[r2SCAN meta-GGA] CNb (space group P6₃/mmc, No. 194), (10-12) surface plane: γ_surf = 2.5 J/m^2 [experimental value: CNb (Fm-3m): mean surface energy 2.35 J/m²]
[r2SCAN+DMFT at 600 K, paramagnetic, with an assumed rate for phonons] HO₂Ru (space group Pmn2₁, No. 31), double counting: following, bands: r2scan, kelvin: 600: DMFT resistivity at 600 K = 260 uOhm cm
[r2SCAN+U, with HSE06's ε∞] MnTa2O6 (space group P42/mnm): static ε_r = 35 [experimental value: MnTa2O6 (Pbcn): static permittivity 20.3 (ceramic, at microwave frequencies)]
[AMSET without the carriers' screening of phonons (r2SCAN's bands fitted to HSE06's, with spin-orbit coupling)] GeSbTe (space group Pnna, No. 52), temperature: 600, bands: hse06, carriers: electrons, doping: 19: S (AMSET, n_e = 10¹⁹ cm⁻³, T = 600 K) = -229 uV/K, peak n-type thermoelectric power factor S²σ at 600 K from AMSET = 10.1 μW/(cm K²), (S²σ)_max along the best-performing axis (n-type, T = 600 K, AMSET) = 14.5 μW/(cm K²), AMSET n-type PF_best/PF_worst at 600 K and the optimal doping for the best axis = 2.2, peak n-type ZT at 600 K with an assumed lattice thermal conductivity = 0.45
[strained cells' stresses (r2SCAN)] LiMoO2 (space group P-1), temperature: 900, bands: hse06, carriers: electrons, doping: 19: longitudinal modulus M passed to AMSET = 299 GPa
[HSE06 hybrid DFT] BO₃Ru (space group R-3c, No. 167): computed minimum vertical gap between the valence and conduction bands = 2.33 eV
[r2SCAN+rVV10] STe₈ (space group C2, No. 5): formation enthalpy = 0.0 eV atom⁻¹
[r2SCAN meta-GGA] Pd₃Te₂ (space group R32, No. 155), spin-restricted: formation enthalpy = -0.4 eV atom⁻¹
[r2SCAN meta-GGA] CrN₄Zn₃ (space group Pmn2₁, No. 31): atomic volume = 11 Å³/atom
[Boltzmann equation in r2SCAN+U] ζ-O₅V₂ (space group C2/m, No. 12), temperature: 300: lowest directional κ_L at 300 K (r²SCAN+U) = 2.67 W/(m K), κ_L,max/κ_L,min (r2SCAN+U, 300 K) = 3.2, mean relative phonon linewidth at 300 K (r2SCAN+U) = 2.6 %, proportion of κ_lat due to intermode phonon tunnelling at 300 K (Boltzmann transport, r²SCAN+U) = 9.97 %
[PBEsol against the same mixture relaxed again] B₁₂LiMg₃Ti₂ (space group P6mm, No. 183), compare: mixture: PBEsol decomposition energy ΔE_decomp (compound minus competing-phase mixture) = 49 meV per atom
[r2SCAN meta-GGA] Ac₅GePb₃ (space group P6₃/mcm, No. 193): atomic volume = 37 Å³/atom
[r2SCAN+D4] Ga₂PtTe₇V₂ (space group R3m, No. 160), (0001) surface plane: γ_surf = 0.1 J/m^2
[HSE06, with r2SCAN's spin-orbit correction] NOS₂Y₃ (space group C2/m, No. 12): computed energy gap of the photodiode's absorbing layer = 3.26 eV
[MPB, on r2SCAN+rVV10 with the gap of HSE06] CdGeSeTe (space group P3m1, No. 156): minimum pitch between two waveguides at 1550 nm = 936 nm
[AMSET without the carriers' screening of phonons (r2SCAN's bands fitted to HSE06's, with spin-orbit coupling)] CdHgIn₄Se₈ (space group F-43m, No. 216), temperature: 600, bands: hse06, carriers: holes, doping: 19: hole mobility at 600 K (AMSET) = 3 cm² V⁻¹ s⁻¹, hole drift mobility along the second-best axis at T = 600 K from AMSET = 3 cm² V⁻¹ s⁻¹, fraction of hole scattering due to polar phonons in the pure crystal at 600 K = 94 %, Fröhlich scattering rate for holes in the pristine material at 600 K = 302.0 per ps, μ_p from AMSET at 600 K and 10¹⁹ holes/cm³ = 3 cm² V⁻¹ s⁻¹, AMSET electrical conductivity at 600 K for a hole concentration of 10¹⁹ cm⁻³ = 5 S/cm
[Boltzmann equation in PET-MAD, on a structure that the potential relaxed and DFT didn't] O₅SbTa (space group P2₁/c, No. 14), temperature: 300: relative coherence contribution to the lattice thermal conductivity at 300 K (BTE, machine-learned potential) = 2.00 %, 4ph share of the total scattering rate of heat-carrying phonons at 300 K (phonon BTE with an ML potential) = 2.0 %, phonon mean free path at which the normalized cumulative κ_L reaches 0.5 (BTE with an MLFF, T = 300 K) = 99.2 nm, lattice thermal conductivity along the a axis at 300 K from the Boltzmann transport equation with a machine learning interatomic potential = 13.08 W/(m K), bb component of the lattice thermal conductivity tensor at 300 K (BTE with MLIP force constants) = 15.30 W/(m K), κ_ph ∥ c (300 K, BTE, ML potential) = 18.69 W/(m K)
[derived from AMSET without the carriers' screening of phonons (r2SCAN's bands fitted to HSE06's, with spin-orbit coupling), and from the phonons' Boltzmann equation (r2SCAN)] AgMgTe₃Y (space group R3m, No. 160), temperature: 300: n-type zT_max at 600 K with κ_lat extrapolated from 300 K = 1.07
[r2SCAN+rVV10] S₁₁Sn₃W₄ (space group P3, No. 143): theoretical density = 5.91 g cm⁻³, energy relative to competing phases = 61 meV per atom, cohesive energy per atom = 5.05 eV atom⁻¹
[the bands' velocities (r2SCAN, with PBEsol's spin-orbit correction)] In₃Na₂ScTe₆ (space group P-3m1, No. 164): Drude plasma frequency from r2SCAN, SOC-corrected where applicable = 2.60 eV
[r2SCAN meta-GGA] Sr2Hf3O8 (space group C2/m): computed minimum vertical gap between the valence and conduction bands = 5.07 eV
[r2SCAN+rVV10] In4Ga4GeSiTe8 (space group P-4): atomic volume = 31 Å³/atom
[r2SCAN meta-GGA] Al₃In₄P₇ (space group I-4m2, No. 119): elastic shear modulus = 41 GPa, E-modulus = 104 GPa
[DD-r2SCANH with spin-orbit coupling] Ga₂GeN₄Zn (space group I-42m, No. 121): computed band-gap energy = 3.4 eV [experimental value: Ga2GeN4Zn (alloy, P63mc): band gap 3.02 eV]